First-principles data

intermetallic NiCu3 [R-3m, No. 166], biaxial ε∥ = -0.5%, (0001) plane | MEAM (force field) | average volume per atom 11.5 Å³/atom
YAlSc8Ga2N12 [C2/m, No. 12] | PET-OMat-S (machine-learned potential) | Hill-averaged shear modulus GH 131.2 GPa | polycrystalline Young's modulus (Hill) 319.8 GPa | Poisson's ratio (Hill) 0.218 | longitudinal wave speed cL in a polycrystal 8.724 km s⁻¹ | transverse acoustic velocity vT in polycrystalline form 5.238 km s⁻¹ | Debye temperature (elastic) 768.1 K
CuPt-ordered InGaAs2 [R3m], +1% biaxial strain in the (0001) plane, other dimensions held | DFT-PBE | lowest Γ-point phonon frequency excluding acoustic modes (imaginary reported as negative) 49.73 cm⁻¹
intermetallic VRh2Sn [I4/mmm, No. 139] | DFT-PBEsol | near-Fermi-level density of states (DOS, window half-width ≈ 0.2 eV) 0.823 states/eV per atom | average electron speed at the Fermi level 2.236 10⁵ m/s | spin polarization near EF 70.38 % | highest spin moment of any atom 1.046 μ_B
YNbO4 [Cmmm] | DFT-PBE | a-axis lattice constant 6.931 Å | b-axis lattice constant 7.163 Å | lattice parameter c 3.237 Å | ρ_calc 5.081 g/cm^3 | ⟨dNN⟩ 2.030 Å [measured: YNbO4 (C2/c): density 5.52 g/cm³]
MgFeClBr3, free-standing 2D crystal | DFT-r2SCAN | E_vac − E_VBM 5.60 eV
PbFeF4 [I4/mcm] | PBE+U | highest spin moment of any atom 3.780 μ_B
HfSn2SiO8 [C2/m, No. 12] | MACE-MPA-0 (machine-learned potential) | Hill-averaged shear modulus GH 102.8 GPa | polycrystalline Young's modulus (Hill) 262.2 GPa | Poisson's ratio (Hill) 0.276 | longitudinal wave speed cL in a polycrystal 6.890 km s⁻¹ | transverse acoustic velocity vT in polycrystalline form 3.835 km s⁻¹ | Debye temperature (elastic) 566.1 K
Pb2HfSnO6 [Pmm2] | RPBE | me* 0.35 mₑ
ordered W0.5Mo0.5N [P-3m1, No. 164] | WC | near-Fermi-level density of states (DOS, window half-width ≈ 0.2 eV) 0.431 states/eV per atom | average electron speed at the Fermi level 7.453 10⁵ m/s
A15 V3Si [Pm-3n], +2% biaxial strain in the (001) plane | DFT-PBE | average volume per atom 13.3 Å³/atom [measured: unstrained V3Si (Pm-3n): volume 13.30 Å³/atom (diffraction)]
chromium tantalate [Cmmm, No. 65] | DFT-PBEsol (remark: doubtful: it includes the strain energy of another functional's geometry) | formation energy per atom -2.50 eV per atom
Al4TeSe2S [P3m1, No. 156] | PBE0 | calculated band gap 1.86 eV
TaNbO5 [P2/m] | PBE0@PBE | calculated band gap 5.26 eV
ScAu2 [I4/mmm] | DFT-r2SCAN | average volume per atom 18.4 Å³/atom
intermetallic NaYIr5Cu5 [Cmm2, No. 35] | DFT-PBEsol | near-Fermi-level density of states (DOS, window half-width ≈ 0.4 eV) 0.686 states/eV per atom
GaVGe2 (gallium vanadium germanide) [R3m, No. 160], at 1 GPa | PBE+D3(BJ) | calculated band gap 0.00 eV
Zr2WSiO8 [R3m, No. 160], [0001] axis strained uniaxially by +0.75% | DFT-PBEsol | ΔE vs. the undeformed cell 0.272 meV per atom | uniaxial stress (tension positive) 0.494 GPa
In3Ag5O4 (indium silver oxide) [C2/m, No. 12] | DFT-PBEsol | formation energy per atom -0.24 eV per atom
SnSSe, free-standing 2D crystal | DFT (LDA) (remark: doubtful) | me* 0.33 mₑ
intermetallic NbRuCoAl [P4mm, No. 99], biaxial ε∥ = -0.8%, (001) plane | DFT-PBE | near-Fermi-level density of states (DOS, window half-width ≈ 0.2 eV) 0.760 states/eV per atom | average electron speed at the Fermi level 2.823 10⁵ m/s
WAl3N2 (tungsten aluminum nitride) [Imm2, No. 44] | LAK | average volume per atom 11.4 Å³/atom
TaSi3C2Ge2 [Cm] | DFT-PBE | near-Fermi-level density of states (DOS, window half-width ≈ 0.2 eV) 0.249 states/eV per atom
ordered Sn0.3Ge0.3Si0.4 [Imm2, No. 44] | PBEsol+SOC (remark: doubtful) | near-Fermi-level density of states (DOS, window half-width ≈ 0.2 eV) 0.094 states/eV per atom